HSE06 gives La24BiTi7O48 (space group Cm) (remark: the magnetic order is undecided) a maximum local moment m_max of 0.29 μB and a saturation magnetic polarisation Js of 0.01 T.

r2SCAN+rVV10 predicts that a rhombohedral PdPtTe3(0001) slab (space group R-3m) has a work function φ of 4.8 eV.

HSE06 gives Cd2Si2AsP3 (space group C2) a theoretical smallest direct gap of 1.91 eV and a theoretical fundamental gap including spin–orbit effects of 1.89 eV.

a hybrid's calculation of manganese's light (HSE06 ΔSCF on r2SCAN+U's structure, scaled to measurement) gives cubic Sr2CdTeO6 (space group Fm-3m) an Eem(Mn²⁺) of 2.239 eV.

r2SCAN gives L12 ZrPt3 a crystal density of 17.27 g/cm³, an energy relative to the most stable decomposition products of 14 meV atom⁻¹, an atomization energy per atom of 6.77 eV/atom and a total DOS at the Fermi energy of 0.11 per eV per atom.

r2SCAN gives a rhombohedral Ti3Bi2(02-21) slab (space group R-3m) a surface energy σ of 1.0 J/m^2.

r2SCAN predicts that Mg4Nb2O9 (space group P-3c1) has a particle elongation (Gibbs–Wulff construction) of 1, a flatness of the minimum-surface-energy crystal shape of 1.13, a percentage of total facet area from the dominant form in the equilibrium morphology of 36 %, an average surface energy of the equilibrium crystal shape of 1.28 J/m^2, a 5 nm particle formation energy of -2.891 eV/atom and a degree of sphericity of the equilibrium crystal habit of 0.94.

DD-r2SCANH with spin-orbit coupling gives monoclinic YTa(PO4)2(SO4) (space group Cc) a theoretical E_gap of 6.8 eV.

r2SCAN gives cubic Mn6Ni16As7 (space group Fm-3m) (remark: the magnetic order is undecided) a maximum local moment m_max of 3.93 μB, a saturation magnetic polarisation Js of 0.84 T, an absolute DOS spin polarization at EF of 39 % and a lowest energy among non-FM spin configurations, referenced to FM of 3 meV per magnetic atom.

r2SCAN+rVV10 gives monoclinic Ag2SnSe3 (space group Cc) a compression modulus of 35 GPa.

r2SCAN gives the (001) surface of Ti6TaRe2 (space group C2/m) a ΔE_H* (r2SCAN) of -1.33 eV.

r2SCAN predicts that a dilute As solute in cubic W3Mo (space group Fm-3m) has a solution energy of As of 1.19 eV, an enthalpy of dissolution per As atom at saturation of 1.88 eV, an As-induced volume change per dopant atom of -1.5 Å3 and a binding energy between a vacancy and a solute As atom of 0.67 eV.